DFT results

[rev-vdW-DF2] CdPbO₂ (P4mm), two-dimensional crystal, layer count 1 (remark: doubtful): electron affinity (EA) = 2.75 eV
[HSE06@PBE] Ga₂AlSb₃ (P3m1), (11-20) slab, film thickness 8.8 Å: calculated minimum direct energy gap = 1.622 eV
[DFT (PBE)] MgZnSn₆O₈, two-dimensional crystal (remark: doubtful: it includes the strain energy of another functional's geometry): mixing energy relative to isostructural MgSn₃O₄ and ZnSn₃O₄ sheets = 0.542 meV per atom
[DFT (PBEsol)] SnSi₂Ge₃ (P3m1), neutral Sn monovacancy (V(Sn)), 24-atom supercell, elemental reference states: formation enthalpy = 1.79 eV
[vdW-DF-cx] HfSiZrTiO₈ (Pmm2): hole effective mass mh* harmonically averaged over directions = 2.101 m_0
[DFT (PBE)] Ge₃C (P3m1) (remark: doubtful: it includes the strain energy of another functional's geometry): E_f = 0.57 eV/atom
[r2SCAN0] KYS2 (R-3m): calculated largest gap near EF = 4.299 eV, calculated electronic gap between occupied and empty levels = 4.299 eV; vs experimental value: KYS2 (R-3m): band gap 4.01 eV (doped, band edge in photoluminescence excitation)
[DFT (r2SCAN)] Mg₂CdZnO₄ (Amm2), (010) slab, film thickness 16.0 Å: electron affinity (EA) = 4.48 eV
[DFT (PBEsol)] InAlO₃ (Imma): hole effective mass mh* harmonically averaged over directions = 1.508 m_0
[DFT (PBEsol)] HfTiS₂Se₂, two-dimensional crystal, -1.6% in-plane biaxial strain: a = 3.475 angstrom, length of lattice vector b = 6.038 angstrom, geometric thickness (center to center of the outermost atoms) = 3.210 angstrom
[PET-MAD-S 1.6 (machine-learned potential)] Ag₂CuAl₂ (Immm), (001) slab, film thickness 6.8 Å: surface energy σ = 1.25 J/m^2
[DFT (PBE)] BaTiO3 (Cmm2), under +3% of biaxial strain in the (110) plane: a = 5.576 angstrom, length of lattice vector b = 5.821 angstrom, lattice parameter c = 4.354 angstrom
[DFT (PBEsol)] In₂Ga₃As₅ (C2): a = 13.00 angstrom, length of lattice vector b = 5.835 angstrom, lattice parameter c = 9.195 angstrom, theoretical density = 5.458 g cm⁻³, average distance from each atom to its closest neighbor = 2.490 angstrom, ∠(a, c) of the conventional cell = 134.8 deg
[DFT (PBE)] Mn₂NiO₃ (P-3m1), neutral interstitial O (Oᵢ), 48-atom supercell, elemental reference states (remark: doubtful): formation enthalpy = 0.14 eV
[PET-OMat-S+D3(BJ) (machine-learned potential)] InGaN₂ (Pmc2₁), (010) slab, film thickness 5.8 Å: surface energy σ = 1.62 J/m^2
[rVV10] GeBi₃SbTe₇ (P3m1), neutral interstitial Sb (Sbᵢ), 36-atom supercell, elemental reference states (remark: doubtful): formation enthalpy = 2.51 eV
[DFT (PBEsol)] trirutile iron tellurate, substitutional P impurity at the O site (P(O)) (site 2 of 2), P doping level: 4.17%: a = 4.507 angstrom, lattice parameter c = 9.093 angstrom, mean distance between the dopant and its 3 nearest neighbours = 2.100 angstrom, change in average atomic volume = 4.486 %
[DFT (r2SCAN)] L12 Ni₃Pd: magnetic moment per atom = 0.69 μB per atom; vs experimental value: Ni0.75Pd0.25 (alloy, Fm-3m): saturation moment per atom 0.59 μB
[DFT (PBE)] SnSiGe₂ (Pm), substitutional As impurity at the Ge site (As(Ge)) (site 2 of 6), As doping level: 16.7%: electronic DOS in a window of about ±0.4 eV centered on the Fermi energy = 0.202 states/eV per atom
[DFT (r2SCAN)] MgNiO₂ (R-3m), neutral interstitial O (Oᵢ), 28-atom supercell, elemental reference states: formation enthalpy = 2.45 eV
[HSE06@PBE] SiO2 (Pna21), (010) surface, 7.0 Å film: calculated minimum direct energy gap = 5.572 eV; vs experimental value: bulk SiO2 (P42/mnm): optical gap 8.75 eV (single crystal, 290 K, optical absorption threshold)
[DFT (PBE)] CsCl-type IrGa, neutral Ga-on-Ir antisite defect (Ga(Ir)), 32 atoms per supercell: calculated electronic gap between occupied and empty levels = 0.000 eV
[DFT (r2SCAN)] Cu3TeS3Cl (R3m), Se substituting for Cl, 1 in 4: substitution energy = 1.70 eV
[DFT (PBEsol)] Hf₂SnSiO₈ (I-4m2), substitutional Bi impurity at the Hf site (Bi(Hf)) (4-fold site), on 1 of 4 sublattice sites (remark: doubtful): net μ_spin per cell = 0.108 Bohr magnetons, highest spin moment of any atom = 0.025 Bohr magnetons
[PET-OMat-S (machine-learned potential)] Pt₂GeSi (Pmma): lowest zone-centre optic mode frequency (negative when imaginary) = 39.51 cm⁻¹
[DFT (PBEsol)] L12 NbRu₃ (Pm-3m), (111) slab, film thickness 9.0 Å: electronic DOS in a window of about ±0.2 eV centered on the Fermi energy = 1.055 states/eV per atom
[PET-OMat-S (machine-learned potential)] GaAlAsSb (R3m): bulk modulus = 55 GPa
[DFT (PBEsol)] magnesium gallate (R3m): E_f = -2.23 eV/atom
[DFT-LDA] WMo2 (Fmmm), (001) surface, 6.7 Å film (remark: doubtful: it includes the strain energy of another functional's geometry): surface energy σ = 3.44 J/m^2
[DFT (PBEsol)] MgCdZn2O4 (P3m1), (11-20) surface, 8.3 Å film: electron affinity (EA) = 4.55 eV
[SevenNet-0 (machine-learned potential)] Na₅ReO₆ (C2/m), neutral Na monovacancy (V(Na)) (site 3 of 3), 36-atom supercell, elemental reference states: formation enthalpy = 2.40 eV
[PBE+D3(BJ)] BiTaS₄ (Cm), two-dimensional crystal, 3 layers thick (remark: doubtful: the cells may differ in a second way, such as a distortion that only some of them made, so their differences needn't come from the stated change): work function Φ = 6.13 eV